PBE+U run on brownmillerite AlMnCa2O5 finished: volume = 12.3 Å³/atom; vs observed: volume = 11.87 Å³/atom (diffraction)
PBEsol run on tetragonal ordered Fe2Sb0.5As0.5 (P4mm, tetragonal) finished: lattice constant a = 3.732 Å, lattice constant c = 5.858 Å, density = 8.549 g/cm³, mean distance to the nearest neighbour = 2.450 Å, shortest distance from Fe to its first shell of neighbours = 2.413 Å, longest distance from Fe to its first shell of neighbours = 2.640 Å
PBE+U run on Tl5MnO4 (Pmn21) finished: net moment = 0.40 μB/atom
WC run on tetragonal ZnIr2B2 (I4/mmm, tetragonal), -3.6% (001) biaxial strain, out-of-plane dimension fixed finished: energy relative to the unstrained cell = 57.01 meV/atom
SevenNet-0 (machine-learned potential) run on fluorite calcium fluoride finished: volume = 14.0 Å³/atom; vs observed: volume = 13.50 Å³/atom (100 K, diffraction)
optB88-vdW run on Li4AuCuSb2 (R3m), +2% biaxial strain in the (0001) plane finished: volume = 17.9 Å³/atom
PBEsol run on monoclinic NbTaY2O8 (P2, monoclinic), 12 GPa finished: hole mass (harmonic mean over directions) = 1.807 m_e
r2SCAN run on orthorhombic PtCoW2P2 (Pmn21, orthorhombic) finished: density of states within about 0.4 eV of the Fermi level = 0.588 states/eV per atom
SevenNet-0 (machine-learned potential) run on rhombohedral Mg2CaBa3B3O9F3 (R3, rhombohedral) finished: lowest optical phonon at the zone centre (negative if imaginary) = 45.41 cm⁻¹
MACE-MPA-0 (machine-learned potential) run on B8 barium monoxide finished: energy of formation = -2.58 eV/atom; vs observed: BaO (Fm-3m): formation enthalpy = -548 kJ/mol, or -2.84 eV/atom (quoted experimental value)
PBEsol run on α-quartz germanium oxide, (0001) plane strained biaxially by +2% finished: lowest optical phonon at the zone centre (negative if imaginary) = 107.3 cm⁻¹, mean electronic relative permittivity = 3.118, long-wavelength refractive index (mean over directions) = 1.766, birefringence (extraordinary less ordinary index) = 0.021; vs observed: unstrained GeO2 (P42/mnm): electronic permittivity = 4.4 (along c); unstrained GeO2 (hexagonal, P3121): size of the birefringence = 0.04; unstrained GeO2 (quartz, P3121): refractive index = 1.735
PBE0 run on trigonal SnHfSSe3 (P3m1, trigonal) finished: theoretical band gap = 1.76 eV